Computed values

| formula | symmetry | experiment | method | volume [Å³/atom] |
|---|---|---|---|---|
| monoclinic Na5SbO5 | C2/c, #15 | - | DFT (r2SCAN) | 14 |
| tetragonal manganese silicide (Mn4Si7) | P-4c2, #116 | volume = 12.12 Å³/atom (diffraction) | DFT (r2SCAN) | 12 |
| rhombohedral Hf4C3Bi2 | R-3m, #166 | - | DFT (r2SCAN) | 18 |
| orthorhombic Ba-Al compound Ba2Al9 | Cmcm, #63 | - | revTPSS | 22 |
| Ca4IrO6 | R-3c | volume = 12.59 Å³/atom (293 K, diffraction) | DFT (r2SCAN) | 13 |
| BiSbSiO6 | P312 | - | DFT (r2SCAN) | 12 |
| cubic iridium silicide (IrSi2) | Fm-3m, #225 | - | DFT (r2SCAN) | 15 |
| triclinic Li8Sr8Mg2Ga8Al13SiN31 | P1, #1 | - | DFT (r2SCAN) | 12 |
| monoclinic Bi2SbO6 | C2/c, #15 | - | hybrid DFT (HSE06) | 14 |
| monoclinic ordered CoSe0.375S1.625 | Pm, #6 | - | DFT (r2SCAN) | 15 |
| hexagonal Au17Al18S36Br | P-6m2, #187 | - | B3LYP | 20 |
| monoclinic thallium thorium telluride (Tl2ThTe3) | C2/m, #12 | - | r²SCAN+rVV10 | 37 |